First-principles data

| crystal | symmetry | system | method | remark | result | lab value |
|---|---|---|---|---|---|---|
| chalcopyrite AgGaS2 | #122 | - | r2SCAN+rVV10 | - | calculated widest gap near the Fermi level 1.569 eV; calculated gap between filled and empty levels 1.569 eV | band gap = 2.7 eV |
| Ag9Cu | P4/m | (110) surface, 18.0 Å film | DFT-r2SCAN | - | mean distance to the nearest neighbour 2.797 Å; distance between the film's outermost nuclei 17.11 Å; shortest distance between two atoms 2.717 Å | - |
| Hf2Ta6Si3Ge | #5 | - | DFT-PBEsol | - | volume 16.5 Å³ per atom | - |
| Hf3Zn2 | #123 | (110) facet, 9.1 Å thick | DFT-HSE06 | - | work function 4.28 eV | - |
| Na4GaI5 | #12 | (010) facet, 9.1 Å thick | DFT-PBEsol | - | surface energy 0.21 J/m² | - |
| CsYIn2Br6 | #146 | I_{Br} (site 1 of 2), 1 of 18 replaced | DFT (LDA) | doubtful: it includes the strain energy of another functional's geometry | substitution energy 0.48 eV | - |
| ScZrZn3 | #63 | (010) facet, 12.7 Å thick | DFT-HSE06 | - | work function 3.17 eV | - |
| CaCr2Se4 | #10 | Br_{Se} (4-fold site), 1 of 16 replaced | DFT-r2SCAN | - | net spin moment of the cell 25 μB; largest spin moment on one atom 3.443 μB | - |
| Cd2Zn3Se5 | Cm | Fe substituting for Zn (site 1 of 2), 1 in 9 | DFT-r2SCAN | - | net spin moment of the cell 4.001 μB; largest spin moment on one atom 3.445 μB | - |
| InAl4N5 | #82 | - | HISS | - | calculated band gap 5.05 eV | Al0.8In0.2N (alloy, P63mc): band gap = 4.24 eV (film, along c, 300 K, spectroscopic ellipsometry) |
| ScPt5Zn4 | #123 | - | DFT-PBEsol | - | energy of formation -0.69 eV per atom | - |
| Al2BAs3 | #44 | (010) facet, 22.8 Å thick | DFT (LDA) | doubtful: it includes the strain energy of another functional's geometry | surface energy 1.17 J/m² | - |
| Ta2RuNiSi2 | #160 | neutral Si_{Ni}, periodic cell with 24 atoms | DFT (LDA) | - | net spin moment of the cell 0.001 μB; largest spin moment on one atom 0.000 μB | - |
| Sc6RuP2 | #189 | (10-10) facet, 12.4 Å thick | MGGAC | - | density of states within about 0.2 eV of the Fermi level 0.913 states/eV per atom | - |
| Zr3CuAl3Si2 | P31m | Zn substituting for Al, 1 in 9 | r2SCAN+SOC | - | density of states within about 0.4 eV of the Fermi level 0.399 states/eV per atom | - |
| KBiSTe | #160 | (11-20) facet, 4.3 Å thick | HSE12 | - | ionization potential 5.07 eV | - |